Calculated properties

Q: What does r²SCAN give for SnGe4Si3 in P-43m?
A: The theoretical energy gap is 0.50 eV.

Task: estimate the r²SCAN result for Ag2 Ge1 La2 O10 Ti2 in I4/mmm.
Answer: total magnetic moment per atom 0.00 μB/atom

Task: estimate the r2SCAN+rVV10 result for Al12 Ba1 Cd4 S12 Se8 Te1 in Fmm2.
Answer: mass density 3.66 g/cc and cohesive energy of the solid 4.08 eV atom⁻¹

Task: estimate the r²SCAN result for the (101) face of Cs2 F2 H4 K1 Y1 in I4/mmm.
Answer: E_surf 0.30 J/m^2

Task: estimate the r2SCAN+rVV10 result for Bi4 Cu8 O4 S7 in I4/mmm.
Answer: total magnetic moment per atom 0.00 μB/atom

Q: What does r2SCAN+rVV10 give for Ga2S3 in P-3m1 (no spin)?
A: The atomic volume is 20.3 Å3/atom.
In experiments on Ga2S3 (Cc), the volume is 21.34 Å³/atom (294 K, diffraction).

Task: estimate the r²SCAN result for the (100) face of Cd1 F3 H2 N1 Zn1 in Pmn21.
Answer: E_surf 0.31 J/m^2

Task: estimate the r2SCAN+rVV10 result for Na1 P1 S1 Sn1 Zn1 in R3m.
Answer: ΔE_f -0.65 eV atom⁻¹

Q: What does r2SCAN+rVV10 give for low quartz (silica) (remark: with most of the surface rearranged)?
A: The area-weighted mean surface energy from the Wulff construction is 1.41 J/m^2, the largest {hkl} Wulff area fraction is 88 %, the degree of flatness of the equilibrium particle shape is 1.14, the elongation ratio of the Wulff shape is 1, the sphericity of the equilibrium crystal shape is 0.83 and the nanoparticle formation energy (size 5 nm) is -2.899 eV atom⁻¹.
In experiments on it, the mean surface energy is 0.78 J/m² (quartz, powder).

Task: estimate the r2SCAN+rVV10 result for Ag1 La3 S7 Sn1 in P63.
Answer: total magnetic moment per atom 0.00 μB/atom

Task: estimate the HSEsol result for Na1 P3 Th2 in Immm.
Answer: ΔE_f -1.30 eV atom⁻¹

Task: estimate the HSE result for Co2 F6 Ra1 in Fm-3m.
Answer: theoretical energy gap 5.06 eV